rVV10 gives MoCrS4 (space group P-6m2) a lattice parameter along the a axis of 3.154 angstrom and a lattice parameter c of 12.29 angstrom.
DFT (PBEsol) predicts that PbZnO2 (space group P4/nmm, No. 129) has a lattice parameter along the a axis of 3.974 angstrom and a lattice parameter c of 8.885 angstrom.
rev-vdW-DF2 predicts that Bi on the Te site (BiTe) (site 1 of 3) in WMoSeTe3 (space group P3m1, No. 156) (site fraction 1/12) has a lattice parameter along the a axis of 3.469 angstrom, a lattice parameter c of 13.86 angstrom, a mean distance between the dopant and its 3 nearest neighbours of 2.871 angstrom and a ΔV_atom/V_atom of 0.013 %.
DFT (PBEsol) gives GeSi2C2Sn (space group P3m1, No. 156) a lattice parameter along the a axis of 3.484 angstrom, a lattice parameter c of 8.755 angstrom, a theoretical density of 4.900 g cm⁻³, a mean nearest-neighbour (NN) spacing of 1.991 angstrom and a minimum atomic pair distance r_min of 1.862 angstrom.
DFT (PBEsol) gives a nanosheet of Zr3S4Se2 a lattice parameter along the a axis of 3.670 angstrom, a b-axis length of 19.03 angstrom and an out-of-plane distance between the outermost atoms of 3.280 angstrom.
DFT (PBE) predicts that Heusler TiCo2Mn has a lattice parameter along the a axis of 5.849 angstrom, a theoretical density of 7.325 g cm⁻³, a mean nearest-neighbour (NN) spacing of 2.533 angstrom and a minimum atomic pair distance r_min of 2.533 angstrom.
DFT (PBE) predicts that ordered Ga0.5Al0.5N (space group Cm, No. 8) has a lattice parameter along the a axis of 11.65 angstrom, a b-axis length of 3.173 angstrom and a lattice parameter c of 5.490 angstrom.
PBE+D3(BJ) predicts that GaBNP (space group P-6m2, No. 187) has a lattice parameter along the a axis of 3.199 angstrom and a lattice parameter c of 6.673 angstrom.
DFT (PBE) predicts that K2PtCl6-type rubidium hexachlorotitanate has a lattice parameter along the a axis of 10.23 angstrom, a theoretical density of 2.677 g cm⁻³, a mean nearest-neighbour (NN) spacing of 2.642 angstrom and a minimum atomic pair distance r_min of 2.362 angstrom. Experimentally, it has a = 9.94 Å (K2PtCl6 type (J1_1)) and a density of 2.92 g/cm³ (298 K).
DFT (PBE) gives Zr on the Ti site (ZrTi) (site 1 of 2) in HfTi2NbN4 (space group P3m1, No. 156) (site fraction 1/8) a lattice parameter along the a axis of 3.024 angstrom, a lattice parameter c of 10.70 angstrom, a mean distance between the dopant and its 6 nearest neighbours of 2.223 angstrom and a ΔV_atom/V_atom of 1.583 %.
DFT (PBEsol) gives spinel cadmium chromium sulfide a lattice parameter along the a axis of 10.16 angstrom. Experiment gives it a = 10.19 Å (spinel).
DFT (PBEsol) gives RuCoNiAl (space group F-43m, No. 216) a lattice parameter along the a axis of 5.746 angstrom, a theoretical density of 8.602 g cm⁻³, a mean nearest-neighbour (NN) spacing of 2.488 angstrom and a minimum atomic pair distance r_min of 2.488 angstrom.
PBE+D3(BJ) predicts that S on the Te site (STe) (site 2 of 3) in bismuth monotelluride (BiTe) (space group P-3m1, No. 164) (site fraction 1/18) has a lattice parameter along the a axis of 4.405 angstrom, a lattice parameter c of 23.71 angstrom, a mean distance between the dopant and its 3 nearest neighbours of 2.801 angstrom and a ΔV_atom/V_atom of -1.050 %.
DFT (PBEsol) predicts that ordered PtGe0.5Si0.5 (space group P21/c, No. 14) has a lattice parameter along the a axis of 5.679 angstrom, a b-axis length of 6.005 angstrom, a lattice parameter c of 9.246 angstrom, a theoretical density of 13.08 g cm⁻³, a mean nearest-neighbour (NN) spacing of 2.436 angstrom and an angle β between the conventional lattice vectors a and c of 127.8 degrees.
DFT (PBE) gives Hf5Al2C3 (space group C2/m) a lattice parameter along the a axis of 5.687 angstrom, a b-axis length of 3.283 angstrom and a lattice parameter c of 17.14 angstrom.
r²SCAN+rVV10 gives Sb on the Te site (SbTe) (next to 3 Ge and 3 Sc) in Sc2Ge2Te5 (space group P-3m1, No. 164) (dopant: Sb, 20%) a lattice parameter along the a axis of 4.085 angstrom, a lattice parameter c of 17.59 angstrom, a mean distance between the dopant and its 6 nearest neighbours of 2.917 angstrom and a ΔV_atom/V_atom of -1.253 %.
r2SCAN meta-GGA predicts that Ge substituting for Si (next to 6 Co, 1 Ir and 6 Si) in IrCo3Si4 (space group R3) (12.5% Ge) has a lattice parameter along the a axis of 6.359 angstrom, a lattice parameter c of 7.857 angstrom, a mean distance between the dopant and its 13 nearest neighbours of 2.621 angstrom and a ΔV_atom/V_atom of 1.436 %.
DFT (PBE) gives Hf2Nb3 (space group Fmmm, No. 69) a lattice parameter along the a axis of 3.384 angstrom, a b-axis length of 4.932 angstrom, a lattice parameter c of 23.58 angstrom, a theoretical density of 10.73 g cm⁻³, a mean nearest-neighbour (NN) spacing of 2.835 angstrom and a minimum atomic pair distance r_min of 2.706 angstrom.
DFT (PBEsol) gives ordered SnS1.75Te0.25 (space group R3m, No. 160) a lattice parameter along the a axis of 7.520 angstrom and a lattice parameter c of 17.88 angstrom.
r2SCAN meta-GGA gives Na2CdPb (space group F-43m, No. 216) a lattice parameter along the a axis of 7.358 angstrom. When it is measured, a = 7.39 Å (diffraction).
DFT (PBEsol) gives metacinnabar (mercury sulfide) a lattice parameter along the a axis of 5.889 angstrom. In experiments on HgS (F-43m), a = 5.84 Å (β, zincblende, 298 K).
rev-vdW-DF2 predicts that TaWTe4 (space group P-6m2, No. 187) has a lattice parameter along the a axis of 3.603 angstrom and a lattice parameter c of 13.98 angstrom.
DFT-LDA predicts that WMo3N4 (space group P-3m1) has a lattice parameter along the a axis of 2.820 angstrom and a lattice parameter c of 11.31 angstrom.
r2SCAN meta-GGA predicts that Sn on the Y site (SnY) in TlYS2 (space group R-3m, No. 166) (dopant: Sn, 25%) has a lattice parameter along the a axis of 4.008 angstrom, a lattice parameter c of 22.48 angstrom, a mean distance between the dopant and its 6 nearest neighbours of 2.720 angstrom and a ΔV_atom/V_atom of -0.583 %.